Computed values

| Compound | Symmetry | Case | Functional | Remark | Result | measured |
|---|---|---|---|---|---|---|
| MgPbSSe | P-6m2 | (11-20) surface, 5.9 Å film | SevenNet-0 (machine-learned potential) | - | surface energy 0.41 J/m2 | - |
| MgPdF4 | Cmmm | - | SevenNet-l3i5 (machine-learned potential) | doubtful: it relaxed to a cell whose proportions differ from the given one's by over 8%; without LO-TO splitting | highest zone-center phonon 474 cm-1 | - |
| ScNbO4 | C2/c | (010) surface, film thickness 15.7 Å | hybrid DFT (HSE06) | doubtful: the cells may differ in a second way, such as a distortion that only some of them made, so their differences needn't come from the stated change | calculated smallest direct gap 5.022 eV | bulk ScNbO4 (monoclinic wolframite-type, P2/c): band gap 4.8 eV (powder, UV-vis diffuse reflectance) |
| AlNbO4 | P2 | F substituting for O (site 4 of 6), 1 in 24 | hybrid DFT (HSE06) | - | calculated widest gap near the Fermi level 2.538 eV; calculated gap between filled and empty levels 2.141 eV; net spin moment of the cell 1 μB | - |
| PrRh2Si2 | I4/mmm | - | HSE12s | - | density of states within about 0.2 eV of the Fermi level 0.310 states/eV per atom; spin polarisation near the Fermi level -0.45 %; largest spin moment on one atom 2.023 μB | ordered moment 2.99 μB (polycrystal, for Pr, neutron diffraction) |
| Ca5MgTeS5 | Cm | - | DFT-PBEsol | doubtful | electron effective mass 0.41 m_e | - |
| Ru4FeIr4 | I4/mmm | - | DFT (r2SCAN) | doubtful | elastic constant C44 234.6 GPa; Poisson's ratio (Hill average) 0.253; longitudinal speed of sound in a polycrystal 5.864 km/s; transverse speed of sound in a polycrystal 3.373 km/s; elastic Debye temperature 466.0 K | - |
| MgLa2Zn | Fm-3m | (110) surface, film thickness 5.4 Å | r²SCAN+D3(BJ)-ATM | - | surface energy 0.94 J/m2 | - |